r2SCAN run on orthorhombic Al2GaBP4 (#25), at p = 3 GPa finished: lattice constant a = 3.633 Å, lattice constant b = 7.336 Å, lattice constant c = 5.260 Å, density = 3.061 g/cm³, mean distance to the nearest neighbour = 2.163 Å, shortest distance from P to its first shell of neighbours = 1.992 Å
PBEsol+DMFT run on Ti2RuSi2 (Immm) finished: largest lasting moment of a d shell in the paramagnet = 0.130 μB, largest instantaneous moment of a d shell = 1.625 μB, mass enhancement of the quasiparticles = 1.169
LAK run on orthorhombic TiSiO4 (titanium orthosilicate) (#20) finished: formation energy = -3.14 eV/atom
PBEsol+D3 run on Sr4BiTe2Br (I4/mmm) finished: calculated smallest direct gap = 1.090 eV
AM05 run on trigonal RuW2NbN4 (#156) finished: density of states within about 0.2 eV of the Fermi level = 0.483 states/eV per atom
rSCAN run on PbSb2O6-type SrSb2O6 (P-31m) finished: calculated band gap = 3.72 eV [experiment: band gap 5.0 eV (powder, optical)]
r2SCAN+D3(BJ) run on tetragonal Sr4TeSe3 (#123) (remark: without LO-TO splitting) finished: highest zone-center phonon = 167 cm-1
SG4 run on cubic ZnAu (#198) finished: volume = 15.5 Å³/atom [experiment: ZnAu (Pm-3m): volume 15.58 Å³/atom (diffraction)]
PBEsol run on cubic Ni3Ta (#221) finished: formation energy = -0.21 eV/atom
SevenNet-0 (machine-learned potential) run on cubic Rh2LaCa (#225) finished: bulk modulus = 70 GPa
r2SCAN run on ZnAl2O4 spinel (Fd-3m), -1.5% biaxial strain in the (001) plane finished: volume = 9.3 Å³/atom [experiment: unstrained ZnAl2O4 (Fd-3m): volume 9.44 Å³/atom (diffraction)]
r2SCAN+SOC run on trigonal ZnCaTe2 (#162) finished: formation energy = -0.96 eV/atom
PBEsol run on rhombohedral Cd4MgTe5 (#160) finished: lowest optical phonon at the zone centre (negative if imaginary) = 20.41 cm⁻¹
MACE-MPA-0 (machine-learned potential) run on hexagonal Ag3Ti (#194) (remark: without LO-TO splitting) finished: highest zone-center phonon = 188 cm-1
HSEsol run on tetragonal Ni2VSi2 (#139) finished: lowest optical phonon at the zone centre (negative if imaginary) = 147.7 cm⁻¹
HSE06 run on CoSi (Pnma) finished: density of states within about 0.4 eV of the Fermi level = 0.221 states/eV per atom